First-principles data

BaPbTiNbO₆ (I4/mmm)
functional: HSE06 hybrid DFT
calculated band gap: 0.00 eV

C₁₀H₈BCl₂N₂ (P-1)
functional: PBEsol+D3(BJ)
remark: doubtful: the gap is so narrow that the bands may be crossed or inverted
calculated band gap: 0.10 eV

KAuPSe₃ (C2/m), +2.4% strain along [100], no Poisson relaxation
functional: HSE06 hybrid DFT
calculated band gap: 2.05 eV
lab value: unstrained KAuPSe3 (C2/m): band gap 1.93 eV (powder, 295 K, diffuse reflectance absorption edge)

CoGa2Al6 (P-62m)
functional: HSE03+SOC
calculated band gap: 0.00 eV

N (P4₂/mnm), P = 1 GPa
functional: rVV10
calculated band gap: 6.18 eV
lab value: N2 (Pa-3): optical gap 8.5 eV (film, 6 K, VUV absorption)

Ca₃P₂ (P6₃/mmc)
functional: GW (G0W0 from r²SCAN)
calculated band gap: 2.73 eV

Cd₅BeS₃Se₃ (P3m1)
functional: DFT (PBEsol)
calculated band gap: 0.72 eV

NbV4Au5 (P4/mmm)
functional: r2SCAN meta-GGA
calculated band gap: 0.00 eV